First-principles data

| crystal | symmetry | system | measured | functional | remark | result |
|---|---|---|---|---|---|---|
| beta-GaLiO2 | - | - | band gap = 5.6 eV (powder, optical band gap) | HSE06@PBE | - | calculated band gap Eg 5.01 eV |
| PdPtSi2 | Pmc2_1 | at a (010) biaxial strain of +2.4%, indices referred to the ordered structure's axes | - | rSCAN | - | DOS near EF (about ±0.4 eV) 0.236 states/eV per atom |
| B2 CsCl (110) surface | - | 8.4 Å thick | bulk CsCl (Pm-3m): band gap = 8.3 eV | DFT (LDA) | - | calculated band gap Eg 4.44 eV |
| GeSn2SiO8 | Pmmm | - | - | DFT (LDA) | - | ΔEf -2.10 eV per atom |
| HfZrO4 | Pmmn | (010) surface, 3.6 Å film | - | HSE06@PBE | - | valence band maximum below the vacuum level 7.41 eV |
| In4Se3S | Pm-3m | - | - | PET-MAD-S 1.6 (machine-learned potential) | - | polycrystalline transverse sound velocity 1.914 km/s; Debye characteristic temperature from elastic data 219.4 K |
| InGaS2 | - | neutral Ga vacancy in a sheet, 36-atom cell | - | r2SCAN+D4 | doubtful | work function 6.42 eV |
| Sr2KAsI2 | P-6m2 | - | - | DFT-PBEsol | - | mean atomic volume 37.0 Å³/atom |
| CdMg3 (10-11) surface | P6_3/mmc | 3.7 Å thick | - | DFT-PBEsol | - | surface energy γ 0.87 J/m² |
| GeSi2N4 | P21/m | - | - | PET-MAD-S 1.6 (machine-learned potential) | - | ΔEf -0.93 eV per atom |
| α-cristobalite SiO2 (001) surface | - | 8.6 Å thick | - | DFT (LDA) | - | average nearest-neighbor distance 1.586 Å; slab thickness d between the centres of the outermost atoms 7.390 Å; shortest nearest-neighbor distance 1.520 Å |
| TiVO4 | Cmmm | neutral O vacancy (next to 2 Ti and 1 V), 24-atom cell | - | DFT-PBE | - | DOS near EF (about ±0.4 eV) 0.476 states/eV per atom; spin polarization around the Fermi energy 86.59 %; net magnetic moment of the simulation cell (spin only) 5.998 Bohr magnetons; largest atomic spin magnetic moment 1.434 Bohr magnetons |
| Sb2Te3 | - | neutral vacancy on the Te sublattice (3-fold site) in a sheet, -2% in-plane biaxial strain, 45-atom supercell | - | DFT-PBE | - | E_vac − E_CBM 4.12 eV |
| AlGaAs2 | P1 | - | - | DFT (r2SCAN) | - | unit cell dimension a 4.013 Å; unit-cell parameter b 6.946 Å; lattice parameter c 6.946 Å |
| CaCuO2 | P4/mmm | - | - | DFT-PBE | - | DOS near EF (about ±0.4 eV) 0.186 states/eV per atom |
| TaGe2 | P6222 | (0001) surface, 6.7 Å film | - | r2SCAN+rVV10 | doubtful: it includes the strain energy of another functional's geometry | surface energy γ 2.16 J/m² |
| AlGaS3 | R3c | neutral antisite S on the Al sublattice, 40-atom supercell, referenced to the pure elements | - | DFT-PBEsol | - | energy of formation 4.96 eV |
| AlGaNP (11-20) surface | R3m | 6.9 Å thick | - | DFT (r2SCAN) | - | valence band maximum below the vacuum level 4.96 eV |
| Cd2SSe (11-20) surface | P3m1 | 10.5 Å thick | - | DFT-PBE | - | calculated direct band gap 1.589 eV |
| Sn2AuLi | P-3m1 | In-on-Li substitution, substituted fraction x = 1/9 | - | DFT (LDA) | doubtful: it includes the strain energy of another functional's geometry | substitution energy 0.83 eV |
| BiSb3Se2Te4 | Cm | two-dimensional crystal, 1L | - | HSE06@PBE | - | E_vac − E_CBM 4.05 eV |
| Sn4S6TeSe | Pm | - | - | DFT (r2SCAN) | doubtful: the gap is so narrow that the bands may be inverted | CBM effective mass 0.31 m₀ |
| rocksalt HfN | - | neutral C at an interstitial site, supercell of 32 atoms, under nitrogen-rich conditions | - | DFT (r2SCAN) | doubtful: it includes the strain energy of another functional's geometry | energy of formation 4.46 eV |
| ZrSiC2 (11-20) surface | P6_3mc | 4.9 Å thick | - | DFT-PBEsol | - | work function 3.56 eV |